{"formula": "Ag2PbGeTe4", "sg": "Ama2", "xc": "optB88-vdW", "remark": "doubtful: it includes the strain energy of another functional's geometry", "ΔE_f [eV per atom]": -0.09}
{"formula": "alpha-GeTe", "sg": "R3m", "lab value": "shear modulus 20 GPa (resonant ultrasound spectroscopy at room temperature), Young's modulus 50.9 GPa (resonant ultrasound spectroscopy at room temperature)", "xc": "PBEsol", "Voigt–Reuss–Hill shear modulus [GPa]": 33.26, "E_VRH [GPa]": 79.82, "C11 [GPa]": 106.8, "C12 [GPa]": 18.31, "C13 [GPa]": 26.15}
{"formula": "TaNbS5", "sg": "I4mm", "xc": "PBE", "volume per atom [Å^3/atom]": 34.1}
{"formula": "Nd2TiAlO6", "sg": "P4/mmm", "xc": "PBE", "remark": "not the ground state", "net magnetic moment μ [μB per atom]": 0.68}
{"formula": "Zn2SSe", "sg": "P3m1", "case": "+1.5% biaxial strain in the (0001) plane", "xc": "r²SCAN", "hole eff. mass (directional harmonic avg.) [m0]": 0.382, "strain energy [meV per atom]": 3.983, "avg. in-plane stress (+ = tension) [GPa]": 2.102}
{"formula": "Mo2Rh2Cu", "sg": "I4mm", "xc": "PBE", "density ρ [g/cm³]": 10.71, "average nearest-neighbor distance ⟨d_NN⟩ [angstrom]": 2.688, "lattice constant a [angstrom]": 2.759, "unit-cell parameter c [angstrom]": 18.79, "mean bond length between the Rh site and its 12 nearest neighbours [angstrom]": 2.728}
{"formula": "γ-SnF2", "case": "(001)-plane biaxial strain: -1%", "xc": "PBE0@PBE", "calculated band gap E_g [eV]": 4.79}
{"formula": "Sn3Si5", "sg": "Pm", "xc": "PBEsol", "ΔE_f [eV per atom]": 0.11}